First-principles data

DFT-PBEsol gives wolframite-type GaTaO4 (P2/c) (+1% uniaxial strain along [100]) a static dielectric constant of 23.
DFT-r2SCAN predicts that ordered Hf₀.₅Zr₀.₅O₂ (Cmmm, #65) (biaxial ε_∥ = +0.5%, (100) plane) has a lattice constant a of 6.828 Å, a lattice constant b of 6.892 Å, a lattice constant c of 3.249 Å, a density of 7.249 g/cm³, a mean distance to the nearest neighbour of 2.087 Å and a shortest distance from Hf to its first shell of neighbours of 2.075 Å.
DFT-PBEsol predicts that TaNb₃V₄Al₄ (Pmm2, #25) (biaxial ε_∥ = -0.5%, (001) plane) has a volume of 15 Å³/atom.
r2SCAN+D4 predicts that CuBiO₂ (C2/m, #12) (remark: doubtful: it includes the strain energy of another functional's geometry) has a formation energy of -0.9 eV/atom.
DFT-r2SCAN predicts that Ge2C3 (R3m) has a volume of 11 Å³/atom.
PET-OMAD-S (machine-learned potential) predicts that Ag2Al (P-62m) has a formation energy of -0.1 eV/atom.
DFT (LDA) predicts that Fe₂Sb (P4/nmm, #129) has a magnetic moment of 1.5 μB/atom.
MACE-MPA-0 (machine-learned potential) predicts that K₂GaInO₄ (P2/m, #10) has a formation energy of -1.7 eV/atom.
DFT (LDA) gives SiTe₂ (P2₁/c, #14) (remark: without LO-TO splitting) a highest zone-center phonon of 391 cm-1.
r2SCAN-L gives Hf2LiIn (P4/mmm) a formation energy of 0.1 eV/atom.
DFT-HSE06 predicts that Zn₅Tl₂S₈ (I4̄m2, #119) (at the lattice parameters of Zn₅In₂S₈) has a calculated band gap of 1.8 eV.
DD-r2SCANH gives 4H-ZnS (P63mc) (+0.5% uniaxial strain along [0001]) (remark: doubtful: the result may owe much to the strain of another method's geometry) a calculated smallest direct gap of 3.731 eV. Measurements on unstrained ZnS (4H, P63mc) find a band gap of 3.85 eV.
DFT-r2SCAN gives BaCdPb (P63/mmc) a volume of 36 Å³/atom.
DFT-HSE06 predicts that hexagonal ZnTe (P6₃mc, #186) (under +3.6% shear between [11̄00] and [112̄0]) has a calculated smallest direct gap of 2.175 eV. In the lab, ZnTe (P63mc) shows a band gap of 2.3 eV (nanostructure, micro-photoluminescence of single nanowires at room temperature).
TPSSh predicts that KNaAg₂Se₂ (P3̄m1, #164) has a calculated smallest direct gap of 0.713 eV.
DFT (LDA) gives MnPt₅ (Cmmm, #65) a magnetic moment of 0.7 μB/atom.